{"formula": "AgZnInTe3", "sg": "C222_1", "xc": "r2SCAN+rVV10", "shear elastic modulus [GPa]": 17, "Young's modulus (Y) [GPa]": 45}
{"formula": "FeSi-type osmium monosilicide", "xc": "DFT (r2SCAN)", "volume per atom [A^3/atom]": 13.5, "experimental value": "volume 13.22 Å³/atom (diffraction)"}
{"formula": "GaV3O8", "sg": "Cm", "xc": "r2SCAN+U", "shear elastic modulus [GPa]": 62, "Young's modulus (Y) [GPa]": 164}
{"formula": "Sc5Ti3N8", "sg": "R-3m", "xc": "r2SCAN, harmonic", "min ω_opt(Γ) (r2SCAN, < 0 if imaginary) [cm⁻¹]": 196, "r2SCAN frequency of the highest-lying Γ phonon before the LO-TO correction [cm⁻¹]": 686, "DFT (r2SCAN) frequency of the lowest-lying period-doubling lattice mode (imaginary taken as negative) [cm⁻¹]": 157, "phonon ω_min (r2SCAN, negative if imaginary, else 0) [cm⁻¹]": 0, "highest lattice vibrational frequency from the r2SCAN meta-GGA [cm⁻¹]": 686, "phonon DOS centroid (r2SCAN) [cm⁻¹]": 393}
{"formula": "ZnBeSn2N4", "sg": "I-4", "xc": "hybrid DFT (HSE06)", "calculated direct band gap [eV]": 1.71}
{"formula": "Ba3Fe2O6", "sg": "I4/mmm", "xc": "G₀W₀@HSE06", "minimum spin-conserving direct band gap (HSE06+G0W0) [eV]": 3.73, "spin splitting of the conduction band edge (HSE06+G0W0) [eV]": 0.00, "bandgap from single-shot GW on top of HSE06 [eV]": 3.49, "VBM spin splitting (G0W0, HSE06 starting point) [eV]": 0.00}
{"formula": "K2MnS2", "sg": "Ibam", "xc": "DFT (r2SCAN)", "maximum local moment m_max [μ_B]": 4.06, "magnetic polarization J [T]": 0.00, "energy change from FM to the most stable non-FM ordering [meV per magnetic atom]": -203, "experimental value": "ordered moment 2.279 μB (orthorhombic K2MnS2 type, single crystal, for Mn, 4 K, single-crystal neutron diffraction)"}
{"formula": "Cs2K4Co2O5", "sg": "P4_2/mnm", "xc": "r2SCAN+rVV10", "maximum local moment m_max [μ_B]": 2.22, "magnetic polarization J [T]": 0.00, "energy change from FM to the most stable non-FM ordering [meV per magnetic atom]": -91}
{"formula": "LaMg2H7", "sg": "P4_12_12", "case": "(001) face", "xc": "DFT (r2SCAN)", "E_surf [J m-2]": 0.70}
{"formula": "ZnPo", "sg": "F-43m", "xc": "r2SCAN+rVV10", "calculated density [g/cm^3]": 7.33, "formation energy with respect to competing phases [meV atom⁻¹]": -260, "cohesive energy (E_coh) [eV/atom]": 2.34, "experimental value": "density 7.2 g/cm³ (sphalerite)"}
{"formula": "CaRuO4", "sg": "P-1", "case": "double counting: following, bands: r2scan, kelvin: 600", "xc": "r2SCAN+DMFT at 600 K, paramagnetic", "maximum persistent local magnetic moment along one axis in the paramagnetic state (DMFT) [μ_B]": 1.30, "maximum root-mean-square z component of the instantaneous local moment in DMFT [μ_B]": 1.97}
{"formula": "Ru3IrO8", "sg": "Immm", "xc": "DFT (r2SCAN)", "volume per atom [A^3/atom]": 10.5}